Simulation summary

Crystal, Space group, Case, Method, Remark, Result, expt.
B2AsSb, #115, under uniaxial strain of -2.25% in the [001] direction, PBEsol+D3, -, mean atomic volume 15.6 Å³/atom, -
InNbO4, #30, -, r²SCAN, -, mean atomic volume 12.2 Å³/atom, InNbO4 (P2/c): volume 11.96 Å³/atom (diffraction)
SbTaO4, #30, -, PBEsol, doubtful, effective mass of electrons 2.08 m0, -
BeMgCd2Se4, #111, -, r2SCAN+D3(BJ), -, effective mass of electrons 0.17 m0, -
ordered Hf0.5Ti1.5Al, #164, -, PBEsol, -, mean atomic volume 16.9 Å³/atom, -
TaPd2, #71, (100)-plane biaxial strain: -2.25%, PBEsol, without LO-TO splitting, highest optical phonon frequency at Γ 227 cm⁻¹, -
V4WRu, #123, -, PBEsol, -, mean atomic volume 13.4 Å³/atom, -
LiCa2AgBr6, R3, +4.5% uniaxial strain along [1-100], HSE06, -, mean atomic volume 29.7 Å³/atom, -